HSE06+D3 run on C6H11AuCl2S3 [P212121], +2% [001] uniaxial strain, lateral dimensions fixed finished: calculated smallest direct gap = 4.727 eV, hole mass (harmonic mean over directions) = 4.927 m_e
PBEsol run on GaCuMg2Se4 [I-4], under 4 GPa finished: calculated band gap = 1.2 eV
WC run on Ba2TeSe2 [I4/mmm] (remark: doubtful: it includes the strain energy of another functional's geometry) finished: energy of formation = -1.6 eV/atom
SevenNet-0 (machine-learned potential) run on 3R-CuScO2 finished: volume = 13 Å³/atom; vs experimental value: volume 12.75 Å³/atom (diffraction)
WC run on Ni2GeSe4 [Fd-3m] finished: volume = 19 Å³/atom
PBEsol run on Sn2Ge5Se7 [R-3m], biaxial ε∥ = -3%, (0001) plane finished: volume = 22 Å³/atom
r²SCAN+D3(BJ) run on Mo2NbSe4Te2 [P-6m2], +1.6% axial strain in the [11-20] direction (remark: doubtful) finished: density of states within about 0.2 eV of the Fermi level = 0.280 states/eV per atom, energy relative to the unstrained cell = 1.535 meV/atom, uniaxial stress, positive in tension = 1.094 GPa
PET-OMat-S (machine-learned potential) run on Ti4PtCu3 [Pmm2] finished: bulk modulus = 135 GPa